First-principles data

| Compound | Symmetry | System | Theory | Atomic volume [A^3/atom] | measured |
|---|---|---|---|---|---|
| WRuCoNi | #47 | under biaxial strain of +1% in the (001) plane | DFT-PBEsol | 12.4 | - |
| TiMo2Se6 | #156 | under biaxial strain of -0.5% in the (0001) plane | r2SCAN+D3(BJ) | 20.7 | - |
| CaAl2Si2-type BaMg2As2 | - | - | DFT (r2SCAN) | 27.0 | - |
| CuAlSn | #216 | - | DFT (r2SCAN) | 18.5 | - |
| CGe2Si5 | Pmm2 | - | DFT-PBEsol | 17.7 | - |
| PtAg | #70 | - | DFT (r2SCAN) | 16.1 | - |
| Sr3Ca3SnS8 | #166 | +3% uniaxial strain parallel to [11-20] | r2SCAN+D3(BJ)-ATM | 26.3 | - |
| TaRu3In2 | #123 | - | HISS | 15.9 | - |
| ordered CdS0.5Se0.5 | #156 | - | DFT-PBEsol | 26.5 | - |
| TiNb2CN2 | #107 | - | PET-OMAD-S (machine-learned potential) | 10.4 | - |
| YAlPAs | #160 | - | DFT-PBEsol | 26.3 | - |
| RbLiBr2 | P4/nmm | - | DFT (LDA) | 27.9 | RbLiBr2 (Cmcm): volume = 31.56 Å³/atom (diffraction) |
| α-AgGaO2 | R-3m | -1.5% uniaxial strain along [1-100] | PET-OMAD-S+D3(BJ) (machine-learned potential) | 11.6 | unstrained AgGaO2 (Pna21): volume = 13.59 Å³/atom (293 K, diffraction) |
| NiAgIn4 | P4/mmm | - | DFT-PBEsol | 21.1 | - |
| BaZnOSe | #156 | - | r2SCAN+rVV10 | 22.6 | - |
| Sc2AlN3 | #139 | under biaxial strain of +2% in the (001) plane | DFT-PBEsol | 10.6 | - |
| B2 rhodium aluminide | - | under biaxial strain of -2% in the (110) plane | r2SCAN+rVV10 | 12.8 | - |
| ordered Sn0.75Ge0.25S0.5Se1.5 | #156 | - | r2SCAN+D3(BJ) | 24.6 | - |
| Rb2Mg2SbBi | #99 | - | DFT (r2SCAN) | 35.0 | - |
| LiMgIrSn | #216 | - | hybrid DFT (HSE06) | 16.1 | - |
| Ag2CaSrCl6 | R3 | - | DFT-PBEsol | 25.8 | - |
| CN | #58 | under biaxial strain of -3% in the (010) plane | HISS | 5.7 | - |
| Hf4PtZn | #123 | - | LAK | 20.1 | - |
| Li3Ga | Fm-3m | -3.6% biaxial strain in the (110) plane | DFT (LDA) | 14.0 | - |
| MgAgZn | #107 | - | SCAN+rVV10 | 16.2 | - |
| ordered In0.25Ga0.25Al0.5N | #12 | 12 GPa | MACE-MPA-0 (machine-learned potential) | 9.5 | - |
| rocksalt barium telluride | - | under biaxial strain of +1.5% in the (110) plane | rev-vdW-DF2 | 44.4 | unstrained BaTe (Fm-3m): volume = 42.62 Å³/atom (diffraction) |
| carbon | #166 | +1.2% uniaxial strain parallel to [0001] | SCAN+rVV10 | 9.0 | unstrained C (Fd-3m): volume = 5.67 Å³/atom (303 K, diffraction) |
| Ca2Pd3Al | R-3m | - | DFT (r2SCAN) | 18.9 | - |
| SrSbN | P21/m | - | DFT-PBEsol | 23.3 | - |
| B4As3P | #8 | - | DFT-PBEsol | 13.1 | - |
| CaZrP2O8 | #12 | - | rMS-RPBEl | 14.0 | - |